Calculated properties

Q: What does GGA-PBE give for Mg₂ZrSnO₆ (Fm3̄m)?
A: The volume is 13.6 Å^3/atom.

Q: What does PBE+U give for Cd₂FeAsO₆ (Cmc2₁)?
A: The volume is 13.9 Å^3/atom.

Q: What does GFN1-xTB (tight binding) give for WMoSe₄ (Pmmn) (ε_[010] = -1%, uniaxial)?
A: The volume is 19.2 Å^3/atom.

Task: estimate the MACE-MPA-0+D3(BJ) (machine-learned potential) result for Li₂TaNbO₆ (R3) (at a pressure of 3 GPa).
Answer: volume 10.4 Å^3/atom

Q: What does LDA give for Ba₂TaSnO₆ (P4/mmm)?
A: The volume is 14.5 Å^3/atom.

Experimentally, RhSn (P213) has a volume of 16.92 Å³/atom (diffraction).
Q: What does GGA-PBEsol give for RhSn (P6₃/mmc)?
A: The volume is 18.8 Å^3/atom.

Q: What does r²SCAN give for CaSnBi₂ (P4/mmm)?
A: The volume is 29.6 Å^3/atom.

Task: estimate the PET-OMAD-S (machine-learned potential) result for In₂AsP (P4̄m2) (+1.2% isotropic strain within the (001) plane).
Answer: volume 27.0 Å^3/atom

Task: estimate the r²SCAN+D3(BJ) result for In₈TeSSe₆ (Cm) (-0.8% isotropic strain within the (100) plane).
Answer: volume 29.7 Å^3/atom

Task: estimate the GGA-PBEsol result for orthorhombic dimolybdenum carbide.
Answer: volume 12.2 Å^3/atom

Experimentally, unstrained Cu2ZnGeSe4 (I-42m) has a volume of 21.73 Å³/atom (diffraction).
Task: estimate the GGA-PBEsol result for kesterite copper zinc germanium selenide (-0.75% isotropic strain within the (001) plane).
Answer: volume 21.4 Å^3/atom

Q: What does GGA-PBEsol give for Au₂In (P6₃/mmc)?
A: The volume is 18.7 Å^3/atom.

Q: What does GGA-PBE give for W₃TeO₁₂ (Amm2)?
A: The volume is 14.3 Å^3/atom.

Task: estimate the MACE-MPA-0 (machine-learned potential) result for IrCoAl4 (P4/mmm).
Answer: volume 15.9 Å^3/atom

In the lab, unstrained MgGeO3 (R-3) shows a volume of 9.67 Å³/atom (diffraction).
Task: estimate the PET-MAD-S 1.6 (machine-learned potential) result for ilmenite-type magnesium metagermanate (R3̄) (ε_[112̄0] = -0.75%, uniaxial).
Answer: volume 9.7 Å^3/atom

Task: estimate the rigid-ion Morse (force field) result for MgCo4O5 (R3m).
Answer: volume 12.0 Å^3/atom

Q: What does r²SCAN give for Au₂CuSn₃ (P6₃/mmc) (-2.25% isotropic strain within the (0001) plane)?
A: The volume is 20.9 Å^3/atom.

Task: estimate the RPBE result for PbSi5Ge6 (P3m1).
Answer: volume 24.7 Å^3/atom

Q: What does MACE-MPA-0 (machine-learned potential) give for CuIn₂Se₃Br (P1) (ε_[100] = -1%, uniaxial)?
A: The volume is 29.0 Å^3/atom.

Q: What does vdW-DF give for HfZrTi₂O₈ (C222)?
A: The volume is 13.4 Å^3/atom.

Measurements on HgSe (F-43m) find a volume of 27.98 Å³/atom (diffraction).
Task: estimate the LDA result for wurtzite mercury selenide (P6₃mc).
Answer: volume 27.6 Å^3/atom

Q: What does PET-OMAD-S (machine-learned potential) give for InAl4P2As3 (R3m) (+1% uniaxial strain along [0001])?
A: The volume is 23.0 Å^3/atom.

As measured, ZnO (P63mc) has a volume of 11.90 Å³/atom (293 K, diffraction).
Q: What does LDA+U give for zinc oxide (P4/mmm)?
A: The volume is 13.5 Å^3/atom.

Experiment gives Na2CuP (Cmcm) a volume of 20.05 Å³/atom (diffraction).
Q: What does PET-MAD-S 1.6 (machine-learned potential) give for Na2CuP (Cmcm)?
A: The volume is 19.3 Å^3/atom.